DFT results

Ru3MnY2Si4 (C222, no. 21) by DFT (r2SCAN) => cell volume per atom 16.5 Å^3/atom
Sr4SbBiO (I4mm, no. 107) by PET-MAD-S 1.6 (machine-learned potential) => bulk modulus B_0 37 GPa
CuAgCl6 (R-3, no. 148) by hybrid DFT (HSE06) (remark: doubtful: a missing or small moment may come from starting with too little spin, or none) => lowest zone-centre optic mode frequency (negative when imaginary) -242.3 cm⁻¹
ilmenite-type TiMgO3 by DFT (PBEsol) (remark: without LO-TO splitting) => highest-frequency Γ mode without LO–TO splitting 702 cm⁻¹ [experimental value: highest zone-centre phonon 714 cm⁻¹ (powder, 293 K, Raman spectroscopy)]
Bi2Sb2SeSTe4 (P2/m) by r2SCAN0 => calculated band-gap energy 1.16 eV
ordered Sn0.25Si0.25Ge0.5 (P-4m2, no. 115), -2.25% biaxial strain in the (001) plane by SCAN => cell volume per atom 24.1 Å^3/atom
Lu2MgO4 (Fd-3m, no. 227) by DFT (r2SCAN) (remark: without LO-TO splitting) => highest-frequency Γ mode without LO–TO splitting 585 cm⁻¹
Ag2PtZr (Cmcm, no. 63) by hybrid DFT (HSE06) => density of electronic states g(E) within roughly 0.2 eV on either side of the Fermi level 0.424 states/eV per atom
Al2O3 (P6_3/mmc, no. 194), on the lattice of Ga2O3 by hybrid DFT (HSE06) => calculated direct band gap 5.035 eV [experimental value: unstrained Al2O3 (R-3c): band gap 8.8 eV]
In4NSbPAs (Cm, no. 8), +1.5% uniaxial strain along [010] by PET-OMat-S+D3(BJ) (machine-learned potential) (remark: without LO-TO splitting) => highest-frequency Γ mode without LO–TO splitting 481 cm⁻¹
Mn2B (I4/mcm, no. 140), on the lattice of Co2B by DFT (PBEsol) => lowest zone-centre optic mode frequency (negative when imaginary) 198.6 cm⁻¹
GaAlZn2Ag2Te6 (P1, no. 1) by hybrid DFT (HSE06) => density 5.523 g/cc, mean nearest-neighbour distance 2.646 Å, lattice parameter a 7.624 Å, b 7.626 Å, c-axis lattice parameter 7.685 Å, average distance between Ga and its 4 nearest neighbours 2.655 Å